{"compound": "Nb3V8Al", "space_group": "P3m1, no. 156", "system": "Ta_V (site 2 of 4), 1 in 24", "method": "PET-OMat-S (machine-learned potential)", "ΔE_sub [eV]": 0.46}
{"compound": "Mo2Ru3Co2", "space_group": "P3m1, no. 156", "system": "Ti_Mo (site 1 of 4), 25% Ti", "method": "PBEsol+DMFT", "max. long-lived d moment (PM state) [Bohr magnetons]": 0.773, "maximum short-time (τ = 0) d-shell moment [Bohr magnetons]": 1.762}
{"compound": "Sr2Pt3ZnGe4", "space_group": "C222, no. 21", "system": "In_Ge (site 3 of 3), 1 in 12", "method": "DFT (PBEsol)", "ΔE_sub [eV]": 0.22}
{"compound": "CrAs2", "space_group": "Cmc2_1, no. 36", "method": "MS-B86bl", "theoretical energy band gap [eV]": 0.00}
{"compound": "ScZrP2", "space_group": "R-3m, no. 166", "system": "V_Zr⁰, 52-atom cell, from the pure elements", "method": "PET-MAD-S 1.6 (machine-learned potential)", "defect formation energy [eV]": 3.39}
{"compound": "La5GaTe8", "space_group": "I-4, no. 82", "system": "V_La⁰ (site 2 of 2), 28-atom cell, from the pure elements", "method": "DFT-LDA", "remark": "doubtful: it includes the strain energy of another functional's geometry", "defect formation energy [eV]": 5.43}
{"compound": "La2Yb2Se5S", "space_group": "Cm", "method": "HSE06 hybrid DFT", "remark": "doubtful: it includes the strain energy of another functional's geometry", "mixing energy relative to LaYbS3 and LaYbSe3 in the Cmcm structure [meV atom⁻¹]": 14.21}
{"compound": "Ga2PAs", "space_group": "P21/m", "system": "(010) surface, 17.6 Å film", "method": "HSE06 hybrid DFT", "surface energy per unit area [J/m2]": 0.79}
{"compound": "RbAu3Se2", "space_group": "P-3m1, no. 164", "method": "HSE06 hybrid DFT", "mass density [g cm⁻³]": 7.209, "unit cell dimension c [angstrom]": 5.674, "average bond length from Au to its 2 closest atoms [angstrom]": 2.453, "measured": "a = 6.112, c = 5.224 Å (diffraction)"}
{"compound": "Si2Te2I", "space_group": "P-1, no. 2", "system": "nanosheet, 4 layers", "method": "PBEsol+D3(BJ)", "ionization potential [eV]": 4.51}
{"compound": "Pt3Au", "space_group": "P4/mmm", "method": "r2SCAN meta-GGA", "unit-cell parameter a [angstrom]": 2.801, "unit cell dimension c [angstrom]": 8.084, "mass density [g cm⁻³]": 20.48, "average nearest-neighbor distance ⟨d_NN⟩ [angstrom]": 2.785, "smallest interatomic separation [angstrom]": 2.780}
{"compound": "CoFe", "system": "(110) film, about 8 Å thick, with Pt for the outermost Fe", "method": "DFT (PBEsol)", "magnetic moment [Bohr magnetons per atom]": 1.64}
{"compound": "chalcopyrite CdSnP2", "space_group": "I-42d, no. 122", "method": "HSE06 hybrid DFT", "theoretical largest spacing between adjacent energy levels near the Fermi level [eV]": 1.165, "theoretical gap between the highest occupied and lowest unoccupied levels [eV]": 1.165, "measured": "band gap = 1.17 eV (chalcopyrite, 298 K, direct)"}
{"compound": "TaNb2Si2(100) surface", "space_group": "P4/mbm, no. 127", "system": "10.0 Å film", "method": "optB88-vdW", "WF [eV]": 4.61}
{"compound": "FeCoPd2(100) surface", "space_group": "I4/mmm, no. 139", "system": "5.6 Å film", "method": "HSE06 hybrid DFT", "remark": "doubtful: it includes the strain energy of another functional's geometry", "surface energy per unit area [J/m2]": 1.64}
{"compound": "ordered Cd0.4Hg0.4Zn0.2S(010) surface", "space_group": "Cm, no. 8", "system": "4.1 Å film", "method": "r2SCAN meta-GGA", "E_vac − E_CBM [eV]": 3.94}